{"compound": "tetragonal TaZr2Si2", "space_group": "P4/mbm, tetragonal", "method": "PET-OMat-S (machine-learned potential)", "GH [GPa]": 95.63, "aggregate Young's modulus Y (VRH) [GPa]": 237.4, "single-crystal elastic constant C11 [GPa]": 292.6, "single-crystal elastic constant C12 [GPa]": 93.29, "single-crystal elastic constant C13 [GPa]": 98.10, "single-crystal elastic constant C33 [GPa]": 222.5}
{"compound": "tetragonal Pt2RuTa", "space_group": "P4/mmm, tetragonal", "system": "neutral Pt on the Ru site, relative to the pure elements, supercell of 32 atoms", "method": "MACE-MPA-0 (machine-learned potential)", "energy of formation [eV]": -0.3}
{"compound": "CaSnGeP2", "space_group": "R3m", "method": "LDA", "50th-percentile optical transition energy [eV]": 2.431}
{"compound": "RbBr2Cl", "space_group": "Cm", "system": "(010) surface, 12.8 Å film", "method": "mTASK", "VBM depth below vacuum [eV]": 6.9}
{"compound": "hexagonal Mg3N2", "space_group": "P63/mmc, hexagonal", "system": "(10-10) surface, thickness t = 12.0 Å", "method": "PBEsol", "VBM depth below vacuum [eV]": 3.4}
{"compound": "orthorhombic CrOCl", "space_group": "Pmmn, orthorhombic", "system": "2D slab, 2 monolayers", "method": "LDA+U", "VBM depth below vacuum [eV]": 6.6}
{"compound": "monoclinic WO3", "space_group": "P21/m, monoclinic", "method": "r²SCAN+rVV10", "volume per atom [Å³ per atom]": 12, "measured": "WO3 (P21/c): volume 13.22 Å³/atom (diffraction)"}
{"compound": "hexagonal CoRu4Mo", "space_group": "P-6m2, hexagonal", "system": "(11-20) surface, thickness t = 4.0 Å", "method": "r2SCAN", "net spin moment [μB per atom]": 0.6}
{"compound": "monoclinic CuAu2RhBa8", "space_group": "P2/m, monoclinic", "method": "rMS-RPBEl", "average DOS within approximately ±0.4 eV of the Fermi level [states/eV per atom]": 0.719}
{"compound": "trigonal SnPbK2As2", "space_group": "P3m1, trigonal", "system": "(11-20) surface, thickness t = 8.4 Å", "method": "HISS+SOC", "theoretical energy band gap [eV]": 1.1}
{"compound": "CrGdO4", "system": "(110) slab, about 10 Å thick, with sulfur in place of the outermost oxygen", "method": "PBEsol+DMFT", "largest long-lived d-shell local moment in the paramagnetic state [μB]": 1.768, "largest instantaneous d-shell magnetic moment [μB]": 2.208}
{"compound": "tetragonal PbSr4S5", "space_group": "I4/m, tetragonal", "system": "(110) surface, thickness t = 20.0 Å", "method": "HSE06", "VBM depth below vacuum [eV]": 4.3}
{"compound": "tetragonal Pd14TiMg", "space_group": "P4/mmm, tetragonal", "method": "LAK", "average DOS within approximately ±0.4 eV of the Fermi level [states/eV per atom]": 0.936}
{"compound": "ScIn2N3", "space_group": "P-3m1", "system": "(10-10) surface, 8.5 Å film", "method": "r2SCAN", "average nearest-neighbor distance [angstrom]": 2.160, "film thickness (nucleus to nucleus) [angstrom]": 7.171, "minimum atomic pair distance r_min [angstrom]": 2.005}
{"compound": "hexagonal Au2YMg", "space_group": "P63/mmc, hexagonal", "method": "r²SCAN+SOC", "theoretical energy band gap [eV]": 0.0}
{"compound": "tetragonal Al2AgV", "space_group": "P4/mmm, tetragonal", "system": "(110) surface, thickness t = 5.8 Å", "method": "vdW-DF-C09", "remark": "doubtful", "net spin moment [μB per atom]": 0.2}